DFT results

According to r²SCAN+rVV10, CsCl-type erbium antimonide has an atomic volume of 26.1 Å3/atom. In the lab, ErSb (Fm-3m) shows a volume of 28.46 Å³/atom (diffraction).
According to r²SCAN+rVV10, Ba₄Bi₄In (P4₂/nmc) has a plasma frequency ω_p of 1.77 eV, a r.m.s. Fermi speed of 3.13 ×10⁵ m/s, a product of resistivity and mean free path of 51.0 ×10⁻¹⁶ Ω m², a smallest principal plasma frequency of 1.70 eV, a plasma frequency along the direction where it is highest of 1.80 eV and a ρλ product along the best axis of 49.0 ×10⁻¹⁶ Ω m².
According to DFT-r2SCAN, ZrTi2Ru (Immm) has an atomic volume of 17.2 Å3/atom.
At the DFT-r2SCAN level, Ag₂GaInSe₄ (I4̄) shows a r²SCAN bandgap excluding SOC of 0.64 eV. Experiment gives AgGa0.5In0.5Se2 (alloy, I-42d) a band gap of 1.4 eV (optical transmission edge).